Calculated properties

Calculations on NiSi2Ti (space group P4/mmm) with WC yield a DOS near E_F (about ±0.2 eV) of 0.478 states/eV per atom.
Calculations on Ge3HfO8 (space group P2/m) with PBEsol+U yield a direction-averaged hole mass m_h (harmonic mean) of 1.518 m_e.
Calculations on PbSi4C4Sn (space group P3m1) (+1.6% biaxial strain in the (0001) plane) with rev-vdW-DF2 yield a relative change in the (0001) interplanar spacing of -0.217 %.
Calculations on O5SiW (space group Pmma) with PBEsol yield a theoretical E_g of 0.00 eV.
With WC, we obtain for Mo7N8Ta (space group P3m1) a volume of 10.0 Å³ per atom.
Calculations on SnGeSi2O8 (space group Cmm2) with PBEsol+D3 yield a theoretical E_g of 2.40 eV.
With PET-OMat-S (machine-learned potential), we obtain for CrFeP2Pt2 (space group P-62m) a volume of 14.1 Å³ per atom.
With PBE, we obtain for N8Nb7Zr (space group C2/m) a minimum first-shell coordination distance d_min of N of 2.178 Å and a largest N–ligand distance in the first coordination shell of 2.351 Å.
Calculations on ordered Sc0.5Ga0.5N (space group R-3m) (+1.5% uniaxial strain along [0001]) with PBE yield an average lateral strain of -0.244 %.
Experiment gives Nb2O5 (orthorhombic, Pbam) a band gap of 3.5 eV. Calculations on B-Nb2O5 with PBE yield a theoretical minimum direct band gap of 2.697 eV.
Calculations on Zn3Zr (space group P6_3/mmc) with PET-MAD-S 1.6 (machine-learned potential) yield a volume of 15.9 Å³ per atom.
Calculations on ordered Ga0.875Al0.125P (space group P3m1) with PBE yield a ΔH_f of -0.48 eV per atom.
Calculations on ordered Mg0.5Zn0.5O (space group P3m1) with MACE-MPA-0 (machine-learned potential) yield a volume of 12.3 Å³ per atom.
With HSE06, we obtain for a freestanding sheet of ordered Sn0.5Ge0.5Se (+0.8% uniaxial strain in its plane, at right angles to a shortest lattice vector) (remark: doubtful: the k-points may have missed a band edge, or a crossing of bands) an IP of 4.38 eV.
Calculations on ordered Si1.5Ge0.5C (space group P3m1) with r2SCAN yield a ΔH_f of 0.18 eV per atom.
With AM05, we obtain for Re2AlB2 (space group Cmmm) (remark: doubtful: it includes the strain energy of another functional's geometry) a ΔH_f of -0.26 eV per atom.
Calculations on WMoS4 (space group P-6m2) with GFN1-xTB (tight binding) (remark: doubtful: it relaxed to a cell whose proportions differ from the given one's by over 8%) yield a volume of 17.3 Å³ per atom.
Measurements on AgCsO (I4/mmm) find a = 10.243, c = 6.168 Å (diffraction). Measurements on AgCsO (KAgO type, I-4) find a density of 5.26 g/cm³ (X-ray density). Calculations on AgCsO (space group I4/mmm) (started as I-4m2) with PBE yield a volumetric mass density of 4.991 g cm⁻³, a ⟨d_NN⟩ of 2.393 Å, an a-axis lattice constant of 10.42 Å, a lattice constant c of 6.298 Å and a shortest interatomic distance involving Ag of 2.071 Å.
With PBEsol, we obtain for AsCd2Cl (space group P3m1) (at 3 GPa) an a-axis lattice constant of 4.560 Å, a lattice constant c of 5.482 Å, a volumetric mass density of 5.640 g cm⁻³, a ⟨d_NN⟩ of 2.632 Å, a minimum first-shell coordination distance d_min of Cl of 2.632 Å and a largest Cl–ligand distance in the first coordination shell of 2.740 Å.
Calculations on I4Ta (space group P4/mcc) with MACE-MPA-0 (machine-learned potential) yield a single-crystal elastic constant C11 of 8.76 GPa, a single-crystal elastic constant C12 of -1.38 GPa, a single-crystal elastic constant C13 of 1.54 GPa, a single-crystal elastic constant C33 of 84.96 GPa and a single-crystal elastic constant C44 of -0.16 GPa.
Calculations on zinc-blende Si0.5Ge0.5 (space group F-43m) with GFN1-xTB (tight binding) yield a volume of 23.1 Å³ per atom.
Calculations on CoS4V (space group Cmmm) with MACE-MPA-0 (machine-learned potential) yield a volume of 16.0 Å³ per atom.
Calculations on TaTe8Zr3 (space group P2/m) with PBE (remark: doubtful: it includes the strain energy of another functional's geometry) yield a ΔH_f of -0.75 eV per atom.
Calculations on Pt5B (space group I4/mmm) with PBE yield a volumetric mass density of 18.59 g cm⁻³, a ⟨d_NN⟩ of 2.280 Å, an a-axis lattice constant of 3.224 Å, a lattice constant c of 16.95 Å and a mean first-shell distance at the Pt site of 2.580 Å.